formula, space group, system, lab value, functional, remark, result
n-butane (C4H10), -, -, -, HISS, -, calculated min. direct gap 9.261 eV
Ta6O, "C2/m, #12", at a pressure of 3 GPa, -, DFT (r2SCAN), -, length of lattice vector a 9.367 Å; lattice constant b 11.23 Å; c lattice constant 5.092 Å; calculated density 16.19 g/cm³; average nearest-neighbor distance ⟨dNN⟩ 2.269 Å; d_min(O–first shell) 2.182 Å
Hg2Cd3Se4Te, Imm2, -, -, mBEEF, -, calculated band gap Eg 0.15 eV
Ga2STe2, "Imm2, #44", ε_biax = +1.5% in the (100) plane, -, DFT (PBEsol), -, mean atomic volume 28.7 A^3/atom
Y2AuPd3, P4mm, +1% uniaxial strain along [100], -, DFT (r2SCAN), -, mean atomic volume 19.6 A^3/atom
CuCa2F8, "C2/m, #12", -, -, DFT (PBEsol), -, net magnetic moment μ 0.09 Bohr magnetons per atom
Ru3Mo, "Pmm2, #25", "+2% strain along [010], no Poisson relaxation", -, DFT (PBEsol), -, electronic density of states near the Fermi level (within about 0.2 eV) 0.930 states/eV per atom; mean Fermi velocity ⟨vF⟩ 4.546 10⁵ m/s; elastic strain energy 10.33 meV per atom; uniaxial stress σ (positive in tension) 11.77 GPa
TaZrSrBaO6, "P4/nmm, #129", -, -, r²SCAN+D3(BJ)-ATM, -, mean atomic volume 13.9 A^3/atom
Mo6Ta5Nb, "Immm, #71", under +5.4% shear between [001] and [010], -, DFT (r2SCAN), -, average nearest-neighbor distance ⟨dNN⟩ 2.714 Å; d_min(Mo–first shell) 2.710 Å; maximum distance from Mo to its first-shell neighbors 2.866 Å
Pb2FeTaO6, P4/mmm, -1.2% biaxial strain in the (110) plane, -, SevenNet-0 (machine-learned potential), not the ground state, mean atomic volume 13.0 A^3/atom
P2Se5, "C2/m, #12", -, -, rev-vdW-DF2, without LO-TO splitting, ω_max(Γ) 341 cm-1
HgIn4As4Te, R3m, -, -, MACE-MPA-0 (machine-learned potential), -, mean atomic volume 31.1 A^3/atom
Al2CuPt2CoTi2, "P-4m2, #115", -, -, DFT (PBEsol), not the ground state, calculated band gap Eg 0.00 eV
SnSc2GeO5, "P3m1, #156", -, -, hybrid DFT (HSE06), -, calculated band gap Eg 0.47 eV
NiGaO3, P63/mmc, -, -, SCAN+rVV10, -, electronic density of states near the Fermi level (within about 0.2 eV) 0.253 states/eV per atom; spin polarization near the Fermi level 100 %; largest single-site spin moment (m_max) 1.103 μB
C6H5NO2, "P-1, #2", at a pressure of 1 GPa, "C6H5NO2 (P-1) at ambient pressure: volume = 9.91 Å³/atom (295 K, diffraction)", r²SCAN+D3(BJ), doubtful: two programs disagree under rVV10, mean atomic volume 8.7 A^3/atom
Al2InBP4, "Cm, #8", -, -, DFT-LDA, -, calculated band gap Eg 0.51 eV
SnCdAs2, "Ama2, #40", ε_biax = -0.75% in the (001) plane, -, PET-MAD-S 1.6 (machine-learned potential), -, elastic strain energy 0.597 meV per atom; mean in-plane stress σ∥ (positive = tensile) -0.445 GPa
LaCuF6, R-3m, -, -, SevenNet-l3i5+D3(BJ) (machine-learned potential), -, G_Hill 9.81 GPa; Young's modulus (Voigt–Reuss–Hill average) 28.52 GPa; C11 112.0 GPa; C12 108.9 GPa; C13 73.05 GPa; C33 189.9 GPa
Hg2Cd2MgSe5, "R3m, #160", -, -, PET-OMat-S+D3(BJ) (machine-learned potential), -, E_f -0.52 eV per atom
Fe5Ga, C2/m, spins ferromagnetic, -, DFT-LDA, -, E_f -0.09 eV per atom
Ge5H10N2Te2, "C2/c, #15", at a pressure of 6 GPa, -, r²SCAN+rVV10+SOC, -, calculated band gap Eg 2.02 eV
Al2In2STe3, "P3m1, #156", -, -, DFT-LDA, -, average electron effective mass 0.12 m_e
Ti2Mo2AgCu5, P4mm, -, -, DFT (PBEsol), -, E_f 0.06 eV per atom
CdBaO2, "P4/mmm, #123", -, -, DFT-LDA, -, E_f -1.90 eV per atom
Ni7PdGe4, "P-3m1, #164", -, -, SevenNet-0 (machine-learned potential), -, wavenumber of the lowest-lying optical phonon at the Brillouin zone centre (negative if imaginary) 36.60 cm-1
PtV2Nb2, "P2/m, #10", -, -, DFT (r2SCAN), -, calculated band gap Eg 0.00 eV
AlK3F6, "R-3, #148", -, "AlK3F6 (I41/a): formation enthalpy = -3326.3 kJ/mol, or -3.4475 eV/atom (298 K)", DFT-LDA, -, E_f -3.39 eV per atom
VHfW2N4, "R3m, #160", -, -, DFT (PBEsol), -, mean atomic volume 10.1 A^3/atom
scheelite-type VYO4, "I41/a, #88", at a pressure of 1.5 GPa, "VYO4 (tetragonal, I41/amd) at ambient pressure: refractive index = 2.1 (single crystal, average index)", HSE06+BSE, -, ground-state direct-exciton binding energy 1.022 eV; excitation energy of the lowest-lying bright excitonic state 3.833 eV; refractive index n at 589 nm with electron-hole interaction 2.260
Zr2VCr2N5, R3m, -, -, SevenNet-l3i5 (machine-learned potential), -, C44 101.6 GPa; Poisson's ratio (Hill) 0.378; longitudinal sound speed in the polycrystalline material 7.377 km/s; polycrystalline shear wave velocity 3.271 km/s; elastic-constant Debye temperature TD 509.3 K
HfBaP2, "R-3m, #166", -, -, DFT (PBEsol), -, calculated band gap Eg 0.00 eV